DFT results

crystal  space group  system  functional  remark  result  experimental value
ScTa3Nb4  P4/mmm  -  PBEsol  -  volume 18.0 Å³ per atom  -
cubic Nb4Rh4BiSb3  P-43m, no. 215  -  PBEsol  -  formation energy -0.27 eV per atom  -
orthorhombic AgAuSn8  C222, no. 21  -  PBEsol  -  lattice constant a 6.508 Å; lattice constant b 11.68 Å; lattice constant c 6.561 Å; density 8.354 g/cm³; mean distance to the nearest neighbour 2.861 Å  -
trigonal SnSi11  P3m1, no. 156  -  HLE17  -  calculated smallest direct gap 0.479 eV  -
IrB  P-6m2  -  CHGNet 0.3.0 (machine-learned potential)  -  volume 11.0 Å³ per atom  -
monoclinic Ga2Al4N3As3  Cm, no. 8  uniaxial [100] strain of +0.8%  PET-MAD-S 1.6 (machine-learned potential)  -  lowest optical phonon at the zone centre (negative if imaginary) 53.52 cm⁻¹  -
TaAgNiCu  I-4m2  -  r2SCAN-L  -  density of states within about 0.2 eV of the Fermi level 0.972 states/eV per atom; mean Fermi velocity 1.975 10⁵ m/s  -
orthorhombic In2S2Se  Immm, no. 71  -  r2SCAN  -  volume 24.7 Å³ per atom  -
hexagonal TiN  P-62m, no. 189  -  r2SCAN  -  lowest optical phonon at the zone centre (negative if imaginary) 182.5 cm⁻¹  -
arsenopyrite-type IrN2  -  +1.2% biaxial strain parallel to (010)  r2SCAN  without LO-TO splitting  highest zone-center phonon 845 cm⁻¹  -
MnRuNiAl  F-43m  +0.75% uniaxial strain along [001]  r2SCAN  -  density of states within about 0.2 eV of the Fermi level 0.396 states/eV per atom; mean Fermi velocity 1.978 10⁵ m/s; spin polarisation near the Fermi level 75.73 %; largest spin moment on one atom 3.490 μB; energy relative to the unstrained cell 0.434 meV/atom; uniaxial stress, positive in tension 1.417 GPa  -
tetragonal Ni2GaAl  P4/mmm, no. 123  -  PET-OMAD-S (machine-learned potential)  without LO-TO splitting  highest zone-center phonon 325 cm⁻¹  -
orthorhombic MoMnIrNi  Pmmm, no. 47  -  MACE-MPA-0 (machine-learned potential)  -  bulk modulus 238 GPa  -
tetragonal MgZrZn  P4/nmm, no. 129  -  r2SCAN  -  volume 19.5 Å³ per atom  -
Al2BAs3  Imm2  +1% biaxial strain in the (100) plane  PBEsol+D3  -  volume 19.5 Å³ per atom  -
rhombohedral TiZrC  R-3m, no. 166  -  r2SCAN  -  resistivity times mean free path, ρλ (along c) 25.42 10⁻¹⁶ Ω m²  -
Ruddlesden-Popper Ba2ZrO4  -  applied [110]–[001] shear of +2.25%  rigid-ion Morse (force field)  -  energy relative to the unstrained cell 0.801 meV/atom; shear stress 0.670 GPa  -
TaRh2  Cmcm  -3.6% biaxial strain in the (010) plane  r2SCAN  -  lowest optical phonon at the zone centre (negative if imaginary) 91.61 cm⁻¹  -
MgCdSe2  P-4m2  -1.2% biaxial strain in the (001) plane  PBEsol  -  volume 27.0 Å³ per atom  -
orthorhombic Ba4SeTe3  Pmmm, no. 47  -  PBEsol  doubtful  electron effective mass 0.36 electron masses  -
hexagonal ScCuSi  P6_3/mmc, no. 194  +0.8% biaxial strain parallel to (0001)  r2SCAN  -  strain normal to the (0001) plane -0.964 %  -
rhombohedral CaNi2Si  R-3m, no. 166  -  PET-OMat-S (machine-learned potential)  -  lowest optical phonon at the zone centre (negative if imaginary) 111.9 cm⁻¹  -
trigonal InSiS3  P-31m, no. 162  +1% biaxial strain parallel to (0001)  r2SCAN+D3(BJ)  without LO-TO splitting  highest zone-center phonon 590 cm⁻¹  -
rhombohedral InAlN2  R-3m, no. 166  +3.6% biaxial strain parallel to (0001)  PET-OMAD-S+D3(BJ) (machine-learned potential)  -  mean lattice thermal conductivity at 300 K 6.779 W/(m K); lattice thermal conductivity across the c axis at 300 K 5.904 W/(m K); lattice thermal conductivity along the c axis at 300 K 8.528 W/(m K); mean lattice thermal conductivity at 300 K with a single isotope of each element 6.782 W/(m K)  -
tetradymite Bi2Te2S  -  applied [1-100]–[0001] shear of +2.25%  M06-HF  -  calculated band gap 5.21 eV  unstrained Bi2Te2S (R-3m): band gap 0.22 eV (polycrystal, from the Seebeck coefficient against temperature)
HfTi2N2  Immm  -  r2SCAN  -  formation energy -1.68 eV per atom  -
tetragonal NbIr  P4/mmm, no. 123  -0.8% biaxial strain parallel to (110)  HSE06  -  volume 15.5 Å³ per atom  unstrained NbIr (P4/mmm): volume 15.65 Å³/atom (diffraction)
cubic Sr2LuAsO6  Fm-3m, no. 225  -  PBEsol  -  bulk modulus 161 GPa  -
rhombohedral BaVF6  R-3m, no. 166  -  HSE06  doubtful  hole mass (harmonic mean over directions) 6.664 m_e  -
cubic Au2In  Fd-3m, no. 227  -  PBEsol  without LO-TO splitting  highest zone-center phonon 214 cm⁻¹  -
rhombohedral Y2ZnGeO6  R-3, no. 148  -  PBEsol  -  electron effective mass 0.49 electron masses  -
monoclinic Ba2CuAgCd2S5  Cm, no. 8  +0.75% biaxial strain parallel to (001)  MACE-MPA-0+D3(BJ) (machine-learned potential)  -  lowest optical phonon at the zone centre (negative if imaginary) 41.37 cm⁻¹  -